DFT results

Crystal; Symmetry; System; Functional; Remark; Result; experimental value
ordered Hg0.5Zn0.5Te; P3m1, no. 156; P3m1 order with 33% unlike pairs; LAK; doubtful: it includes the strain energy of another functional's geometry; formation energy from the elements -0.29 eV per atom; -
C5 W1 Zr4; R-3m, no. 166; +2% biaxial strain in the (0001) plane; DFT (r2SCAN); -; "density of states within about 0.2 eV of the Fermi energy 0.218 states/eV per atom; strain-induced change in total energy 15.58 meV/atom; mean in-plane stress (negative in compression) 9.915 GPa"; -
Ni6 Pt1; C2/m, no. 12; spins ferromagnetic; WC; -; total magnetic moment per atom 0.57 μB/atom; -
Cd1 Pb1 S2; P3m1, no. 156; -; DFT (PBE); -; "a-axis length 4.259 Å; c 7.819 Å; mass density 5.188 g/cm³; ⟨d_NN⟩ 2.641 Å; shortest S–neighbor distance in the first coordination shell 2.572 Å; largest S–ligand distance in the first coordination shell 2.787 Å"; -
GaAlP2; P3m1; +0.5% uniaxial strain along [0001]; DFT (PBE); -; atomic volume 21.0 Å^3/atom; -
monoclinic InTaO4; -; -; LAK; doubtful: it includes the strain energy of another functional's geometry; formation energy from the elements -2.79 eV per atom; -
C5 Hf3 Nb2; R-3m, no. 166; at 5 GPa; optB88-vdW; -; density of states within about 0.2 eV of the Fermi energy 0.292 states/eV per atom; -
Cs1 Re1 Se4; I41/amd, no. 141; -; DFT (PBEsol); -; electron band mass 0.73 mₑ; -
B1 Fe1 Ni1 P1; Pm, no. 6; at 2 GPa; DFT (PBEsol); -; atomic volume 9.4 Å^3/atom; -
ordered Ge0.5Si0.5O2; C2, no. 5; +0.75% uniaxial strain along [100]; DFT (PBE); -; "a-axis length 9.110 Å; lattice parameter b 5.034 Å; c 9.066 Å; mass density 2.852 g/cm³; ⟨d_NN⟩ 1.678 Å; shortest Si–neighbor distance in the first coordination shell 1.645 Å"; -
rhombohedral KNbO3; R3m; -0.8% biaxial strain in the (0001) plane; DFT (PBE); -; "strain-induced change in total energy 1.557 meV/atom; mean in-plane stress (negative in compression) -2.077 GPa"; -
Mn1 O6 Rb2 Sn2; C2221, no. 20; -; PBE+U; -; "a-axis length 7.010 Å; lattice parameter b 10.85 Å; c 11.85 Å"; -
Rh2O3(II)-type In2O3; -; -; DFT (LDA); -; formation energy from the elements -1.92 eV per atom; In2O3 (Ia-3): formation enthalpy -925.8 kJ/mol (298 K, Kubaschewski thermochemical tables)
Ge2 Pt3 Si1 Ti3; I-4m2, no. 119; -; DFT (PBE); -; atomic volume 17.6 Å^3/atom; -
Ge1 O6 Sn1 Zn2; R3, no. 146; -; rigid-ion Morse (force field); -; atomic volume 10.4 Å^3/atom; -
C1 Ge3 Si8; Cm, no. 8; -; DFT (PBEsol); -; density of states within about 0.4 eV of the Fermi energy 0.089 states/eV per atom; -
La2 P2 Te1 Zn1; P-6m2, no. 187; +1.5% biaxial strain in the (0001) plane, other dimensions held; DFT (PBE); -; "strain-induced change in total energy 4.300 meV/atom; mean in-plane stress (negative in compression) 1.397 GPa"; -
Ge2 Si4 W3; Cm, no. 8; +2.25% biaxial strain in the (100) plane; DFT (r2SCAN); -; "a-axis length 12.07 Å; lattice parameter b 4.702 Å; c 4.684 Å; mass density 10.29 g/cm³; ⟨d_NN⟩ 2.612 Å; shortest W–neighbor distance in the first coordination shell 2.560 Å"; -
orthorhombic LaTaO4; -; +1.5% biaxial strain in the (001) plane, other dimensions held; DFT (LDA); doubtful; m_h* (harmonic average over directions) 2.188 mₑ; -
Co1 Cu1 Ge1 Si1; Pm, no. 6; -1.6% uniaxial strain along [010]; DFT (PBEsol); -; "a-axis length 5.305 Å; lattice parameter b 3.332 Å; c 5.833 Å; mass density 7.189 g/cm³; ⟨d_NN⟩ 2.310 Å; shortest Ge–neighbor distance in the first coordination shell 2.309 Å"; -
Ca5 Ni1 O15 V4; P-3m1, no. 164; -; PBE+U; -; largest atomic spin magnetic moment 1.700 μB; -
Ca1 Mn1 Ni1 P2; I-4m2, no. 119; -; SevenNet-0 (machine-learned potential); doubtful: it relaxed to a cell whose proportions differ from the given one's by over 8%; bulk modulus B_0 126 GPa; -
kyanite (Al2SiO5); -; at 4.5 GPa; PBEsol+D3; -; m_h* (harmonic average over directions) 2.333 mₑ; -
S1 Ti1; P63/mmc, no. 194; -; DFT (LDA); -; formation energy from the elements -1.78 eV per atom; formation enthalpy -65 kcal/mol (298 K)